Computed values

r2SCAN gives F4Tl2V [No. 139] a volume of 17 Å³/atom.
MEAM (force field) gives B1 titanium carbide (-0.75% uniaxial strain along [001]) a volume of 11 Å³/atom. In the lab, unstrained TiC (Fm-3m) shows a volume of 10.13 Å³/atom (diffraction).
PET-OMat-S (machine-learned potential) predicts that LuInGa2N4 [P3m1] has a volume of 14 Å³/atom.
LDA gives LiZnN (lithium zinc nitride) [No. 160] a volume of 11 Å³/atom. In the lab, LiZnN (F-43m) shows a volume of 9.67 Å³/atom (diffraction).
SCAN+rVV10 predicts that BaMn2Sn2 [No. 139] has a volume of 26 Å³/atom.
rVV10 predicts that AuF2 (gold difluoride) [No. 64] (+1% uniaxial strain along [001]) has a volume of 16 Å³/atom.
r2SCAN+D3(BJ) predicts that CdMgS2 [No. 31] has a volume of 24 Å³/atom.
rVV10 predicts that Cl6NO2Pd [No. 65] (at 1.5 GPa) has a volume of 20 Å³/atom.
EAM (force field) predicts that Co2Cu2NiPt [No. 123] (-0.5% biaxial strain in the (001) plane) has a volume of 12 Å³/atom.
WC gives InNbO4 (indium niobate) [No. 216] a volume of 29 Å³/atom. Measurements on InNbO4 (P2/c) find a volume of 11.96 Å³/atom (diffraction).
MACE-MPA-0 (machine-learned potential) gives Be2Mg2Se3Te [R3m] (+2% uniaxial strain along [1-100]) a volume of 24 Å³/atom.
MACE-MPA-0 (machine-learned potential) gives HfOS2Zn [No. 9] a volume of 18 Å³/atom.
r2SCAN+SOC predicts that AuCuIn2Te4 [No. 121] has a volume of 32 Å³/atom.
r2SCAN predicts that CdSb4Zn [No. 7] has a volume of 33 Å³/atom.
PBEsol predicts that Ta3Mo5 [P-4m2] has a volume of 16 Å³/atom.
optB88-vdW gives Ca4GeSe5 [I4] a volume of 26 Å³/atom.
LDA predicts that PdSi2 [No. 225] has a volume of 16 Å³/atom.
HSE06 predicts that HfScTi4 [No. 174] has a volume of 19 Å³/atom.
r2SCAN gives Bi2TeS3 [P1] a volume of 31 Å³/atom.
PET-OMAD-S (machine-learned potential) predicts that GeMg4Sn [No. 123] has a volume of 23 Å³/atom.
CHGNet 0.3.0 (machine-learned potential) gives CoO3Sr2 [No. 71] a volume of 15 Å³/atom.
MS-B86bl gives CsLiMnTe2 [I-4m2] (+0.8% biaxial strain in the (001) plane) (remark: not the ground state) a volume of 35 Å³/atom.
WC gives B2O6SnTi [No. 148] a volume of 11 Å³/atom.
rigid-ion Morse (force field) gives zinc silicate-III [No. 62] (+0.5% biaxial strain in the (010) plane) a volume of 12 Å³/atom. In the lab, unstrained Zn2SiO4 (R-3) shows a volume of 12.42 Å³/atom (diffraction).
PBEsol predicts that Al5As3In2Sb4 [No. 160] has a volume of 28 Å³/atom.
HSE06 gives AuNi4 [No. 166] (at 8 GPa) (remark: doubtful: the cell isn't fully relaxed) a volume of 12 Å³/atom.
PET-OMAD-S (machine-learned potential) gives Nb3Ta2W [No. 65] a volume of 17 Å³/atom.
r2SCAN predicts that Al4ScY [No. 216] has a volume of 19 Å³/atom.
PET-OMat-S (machine-learned potential) gives MoNi2Zn [No. 123] a volume of 13 Å³/atom.
HSEsol predicts that V3W2 [Fmmm] has a volume of 14 Å³/atom.
PBEsol predicts that HfO4Sn2 [No. 135] has a volume of 17 Å³/atom.
TM predicts that MgTaN2 [I41/amd] has a volume of 10 Å³/atom.